Simulation summary

At the r2SCAN level, Co5Mn3Pd2 (P3m1) shows a density of states within about 0.2 eV of the Fermi energy of 0.723 states/eV per atom, a DOS spin polarization near E_F of -59.69 % and a largest atomic spin magnetic moment of 3.797 Bohr magnetons.
At the evGW0@r2SCAN level, AsB2Sb (Cm) (under uniaxial strain of +3% in the [100] direction) shows a calculated lowest direct band-gap energy E_dir of 1.130 eV.
At the rVV10 level, C6Cl2F4 (P21/c) shows a CBM effective mass of 0.67 m_0.
At the LDA level, antifluorite Mg2Ge (Fm-3m) (remark: doubtful: the gap is so narrow that the bands may be crossed or inverted) shows a calculated lowest direct band-gap energy E_dir of 1.172 eV. In experiments on it, the smallest direct gap is 1.64 eV.
At the LDA level, Cu3NbS3Se (R3m) shows a calculated lowest direct band-gap energy E_dir of 2.044 eV.
At the r2SCAN level, ordered Ba0.2Ca0.8Te0.6Se0.4 (Cm) (+1.2% (010) biaxial strain) shows a hole effective mass m_h* harmonically averaged over directions of 0.415 m_0, a strain energy of 2.274 meV/atom and a direction-averaged in-plane stress σ_ip (positive for tension) of 0.933 GPa.
At the vdW-DF2 level, Sr2ScNbO6 (P4/mcc) (remark: doubtful: it includes the strain energy of another functional's geometry) shows an E_form of -3.50 eV per atom.
At the PBEsol level, Ge6Ir4Mn (I-42m) (remark: not the ground state) shows an elastic stiffness coefficient c13 of 114.8 GPa, an elastic stiffness coefficient c33 of 272.1 GPa, an elastic stiffness coefficient c44 of 74.18 GPa, a largest atomic spin magnetic moment of 4.293 Bohr magnetons, a ν_H of 0.318 and a v_L (polycrystal) of 4.854 km/s.
According to HSE06+D3, P (R-3m) (at 2 GPa) has a length of lattice vector a of 7.743 angstrom, a lattice constant c of 10.40 angstrom, a ρ_calc of 2.286 g/cm³, a mean nearest-neighbor separation of 2.176 angstrom, a minimum first-shell coordination distance d_min of P of 2.176 angstrom and a longest P–X distance (X = first-shell neighbor) of 2.176 angstrom. As measured, P (yellow (white) phosphorus, I-43m) at ambient pressure has a density of 1.82 g/cm³ (293 K).
At the PET-OMAD-S (machine-learned potential) level, Al2AsInP2 (Imm2) shows a min. optical phonon freq. at Γ (imag. as negative) of 65.99 1/cm.
At the PBEsol level, Ru3ZnZr8 (P4/mmm) shows a bulk modulus of 137 GPa.
At the PBEsol level, vanadium monoselenide (P63/mmc) (-2% (0001) biaxial strain) (remark: not the ground state) shows a cell volume per atom of 16.3 Å³/atom. Measurements on unstrained VSe (P63/mmc) find a volume of 16.59 Å³/atom (diffraction).